Hf2Nb2WC5 (R3m) by r2SCAN meta-GGA → cell length a 3.195 Å, cell length c 39.02 Å
monoclinic gadolinium niobate (C2/c, no. 15), Mg_Nb defect, 1 out of 4 by DFT (PBEsol) → cell length a 7.017 Å, lattice parameter b 10.94 Å, cell length c 5.126 Å, doped-site bond distance d_avg, averaged over the 4 nearest neighbours 2.022 Å, ΔV_atom/V_atom -0.541 %
CsCl-type PdIn, Fe_Pd defect, 1 out of 16 by r2SCAN meta-GGA → cell length a 3.264 Å, doped-site bond distance d_avg, averaged over the 8 nearest neighbours 2.800 Å, ΔV_atom/V_atom -0.342 %
orthorhombic SrH2O2 (Pnma, no. 62), Pb_Sr defect, 1 out of 8 by r2SCAN meta-GGA → cell length a 9.913 Å, lattice parameter b 3.910 Å, cell length c 6.047 Å, doped-site bond distance d_avg, averaged over the 11 nearest neighbours 2.693 Å, ΔV_atom/V_atom 0.771 %
InSnI3 (Cmcm) by HSE06 hybrid DFT → cell length a 4.604 Å, lattice parameter b 15.21 Å, cell length c 11.77 Å
α-bismuth selenide, Zn_Bi defect, 1 out of 14 by r2SCAN+rVV10 → cell length a 4.119 Å, cell length c 29.23 Å, doped-site bond distance d_avg, averaged over the 6 nearest neighbours 3.108 Å, ΔV_atom/V_atom -1.401 %
hexagonal Ti4C3As (P6_3/mmc, no. 194), B_C defect (site 1 of 2), x_B = 5.56% by r2SCAN meta-GGA → cell length a 3.148 Å, cell length c 21.92 Å, doped-site bond distance d_avg, averaged over the 6 nearest neighbours 2.222 Å, ΔV_atom/V_atom 0.515 %
hexagonal NpIrSn (P-62m, no. 189) by DFT (PBEsol) → cell length a 7.295 Å, cell length c 3.979 Å, volumetric mass density 14.89 g/cm3, average nearest-neighbor distance ⟨d_NN⟩ 2.812 Å, minimum distance between any two atoms 2.722 Å
tetragonal dihafnium silicide (I4/mcm, no. 140), Be_Si defect, 1 out of 8 by r2SCAN meta-GGA → cell length a 6.546 Å, cell length c 5.149 Å, doped-site bond distance d_avg, averaged over the 10 nearest neighbours 2.718 Å, ΔV_atom/V_atom -0.396 %
trigonal UV2O6 (P-31m, no. 162) by DFT (PBEsol) → cell length a 4.927 Å, cell length c 4.808 Å [measured: a = 4.986, c = 4.755 Å (diffraction)]
cubic ordered Mg0.5Zn0.5TlF3 (Fm-3m, no. 225) by r2SCAN meta-GGA → cell length a 8.200 Å
GaAl3P2As2 (Amm2) by HSE06 hybrid DFT → cell length a 3.945 Å, lattice parameter b 7.886 Å, cell length c 11.15 Å, volumetric mass density 3.470 g/cm3, average nearest-neighbor distance ⟨d_NN⟩ 2.401 Å, average nearest-neighbor distance around P (CN = 4) 2.388 Å